Simulation summary

magnesium aluminum oxide spinel, structure relaxed at the r²SCAN level by CAM-B3LYP → theoretical E_g 10.6 eV
KTP-type potassium titanyl arsenate by r2SCAN0 → theoretical E_g 6.1 eV; vs experiment: optical gap 3.15 eV (along c, polarized transmission)
monoclinic CaAlSiN₃ (CASN) [Cc, monoclinic], structure relaxed at the r²SCAN level by HSE06 → theoretical E_g 4.7 eV; vs experiment: CaAlSiN3 (orthorhombic, Cmc21): band gap 4.91 eV
hexagonal Ba₄Ge₃S₉Cl₂ [P6₃, hexagonal], geometry from r2SCAN plus rVV10 nonlocal correlation by G0W0 from HSE06 → theoretical E_g 4.7 eV; vs experiment: band gap 2.91 eV (hexagonal)
β-disodium disulfide by HSE06 → theoretical E_g 2.4 eV
monoclinic K₃Ta₂AsSe₁₁ [Cc, monoclinic], geometry from r2SCAN plus rVV10 nonlocal correlation by DD-r2SCANH with spin-orbit coupling → theoretical E_g 2.2 eV
wurtzite silver(I) iodide, geometry from r2SCAN plus rVV10 nonlocal correlation by r2SCANh → theoretical E_g 2.5 eV; vs experiment: band gap 2.8 eV (wurtzite, 300 K)
post-perovskite calcium iridate by r2SCAN, corrected for spin-orbit coupling → theoretical E_g 0.0 eV; vs experiment: band gap 0.34 eV (post-perovskite, resistivity)
tetragonal Mn₇SiO₁₂ [I4₁/acd, tetragonal] by vdW-DF2 → theoretical E_g 0.2 eV
Heusler Ru₂HfSn by vdW-DF-cx → theoretical E_g 0.0 eV
pyrite-type nickel diselenide by r2SCAN+D3 → theoretical E_g 0.0 eV
rhombohedral In(OH)₃ (indium(III) hydroxide) [R3̄, rhombohedral], structure relaxed at the r²SCAN level by evGW0 → theoretical E_g 5.9 eV; vs experiment: In(OH)3 (Im-3): band gap 5.15 eV
ErAG garnet by optB88-vdW (remark: 4f levels left out) → theoretical E_g 4.8 eV
antifluorite magnesium stannide [Fm3̄m, cubic] by HSE06, corrected for spin-orbit coupling → theoretical E_g 0.0 eV; vs experiment: band gap 0.33 eV (C1)
UO [Fm-3m], on the r2SCAN+U structure by PBEsol-1/2 → theoretical E_g 0.0 eV
orthorhombic KVO₃ (potassium metavanadate) [Pbcm, orthorhombic] by HSE06+D3 → theoretical E_g 4.8 eV; vs experiment: band gap 3.1 eV (powder, 295 K, diffuse reflectance)